According to GGA-PBEsol, CuCoNi2Al4 (Pmmm) (+2% uniaxial strain along [010]) has a volume of 11.9 Å³/atom. According to r²SCAN, ordered Ge0.375Si0.625 (Amm2) has a volume of 21.1 Å³/atom. At the PET-OMAD-S (machine-learned potential) level, K2AuAlI6 (P4/mmm) (at 4 GPa) shows a volume of 32.6 Å³/atom. At the GGA-PBEsol level, RuCoPdSi6 (P3m1) shows a volume of 14.3 Å³/atom. At the MACE-MPA-0 (machine-learned potential) level, HfTi2VO8 (Pmmm) (-2% uniaxial strain parallel to [001]) shows a volume of 11.0 Å³/atom. Experiment gives unstrained Si (Fd-3m) a volume of 20.02 Å³/atom (diffraction). At the PET-OMAD-S (machine-learned potential) level, β-tin Si (I41/amd) (+1% biaxial strain in the (001) plane) shows a volume of 15.2 Å³/atom. According to PET-OMat-S (machine-learned potential), CoPdNi2Si8 (Cm) (under an applied pressure of 3 GPa) has a volume of 13.5 Å³/atom. At the GGA-PBEsol level, VSi (Cmmm) shows a volume of 12.6 Å³/atom. At the PET-OMAD-S (machine-learned potential) level, Sn3SiO8 (C2/m) (-1% biaxial strain in the (001) plane) shows a volume of 10.9 Å³/atom. At the SevenNet-l3i5+D3(BJ) (machine-learned potential) level, 1T-stannic sulfide (-1% uniaxial strain parallel to [11-20]) shows a volume of 22.5 Å³/atom. According to SevenNet-0 (machine-learned potential), ordered InAg2Cl2.5Br0.5 (P3m1) (+1% equibiaxial strain in (10-10)) has a volume of 32.3 Å³/atom. At the GGA-PBE level, ZrCoP (Pnma) shows a volume of 14.0 Å³/atom. At the r²SCAN level, V2MoRu (Fm-3m) (under an applied pressure of 1.5 GPa) shows a volume of 13.7 Å³/atom. At the GGA-PBE level, TiWCu2S4 (P3m1) (under an applied pressure of 1 GPa) shows a volume of 15.9 Å³/atom. At the GGA-PBEsol level, CeAg2Ga2 (I4/mmm) shows a volume of 19.6 Å³/atom. According to LDA, Ag8S (Immm) (relaxed from Immm) has a volume of 17.8 Å³/atom. At the r2SCAN+rVV10 level, ordered AlAs0.5Sb0.5 (R3m) (+2% equibiaxial strain in (11-20)) shows a volume of 26.7 Å³/atom. According to PBE+D3(BJ), CuHFCl (R3m) has a volume of 17.4 Å³/atom. According to GGA-PBEsol, BaMgHfZrO6 (Pmmm) has a volume of 13.9 Å³/atom. At the PET-OMat-S (machine-learned potential) level, B2NP (P3m1) shows a volume of 8.8 Å³/atom. At the GGA-PBE level, LiHgC12 (P6/mmm) (remark: doubtful) shows a volume of 13.9 Å³/atom. At the PBE+D3(BJ) level, ordered MoS0.75Se1.25 (Pm) (+1% uniaxial strain parallel to [100]) shows a volume of 19.0 Å³/atom. According to PET-OMAD-S (machine-learned potential), HfZrNbN3 (P3m1) (+1.5% uniaxial strain along [0001]) has a volume of 11.3 Å³/atom. At the GFN1-xTB (tight binding) level, Mo2Si5C7 (R3m) (under an applied pressure of 8 GPa) shows a volume of 11.6 Å³/atom. According to PET-OMat-S (machine-learned potential), MnCo3 (Pm-3m) has a volume of 10.3 Å³/atom. According to PBE+D3(BJ), MoReS4 (P-6m2) has a volume of 17.0 Å³/atom. At the GFN1-xTB (tight binding) level, ordered Ge0.7Si0.3 (R3m) shows a volume of 23.6 Å³/atom. At the PET-OMat-S (machine-learned potential) level, Mo3Cr3Pb2 (R32) shows a volume of 16.4 Å³/atom. Experiment gives unstrained AgBiSe2 (R-3m) a volume of 24.77 Å³/atom (diffraction). At the GGA-PBE level, β-silver bismuth diselenide (-2.4% equibiaxial strain in (11-20)) shows a volume of 24.7 Å³/atom. In the lab, unstrained CoB (Pnma) shows a volume of 7.86 Å³/atom (diffraction). At the GGA-PBE level, cobalt monoboride (CoB) (Pnma) (-1.2% uniaxial strain parallel to [010]) shows a volume of 7.7 Å³/atom. At the PET-OMat-S (machine-learned potential) level, GeSi2 (Cm) (+0.8% uniaxial strain parallel to [010]) shows a volume of 23.3 Å³/atom. At the GGA-PBE level, Ni2Ti2N3F3 (R3) shows a volume of 11.5 Å³/atom.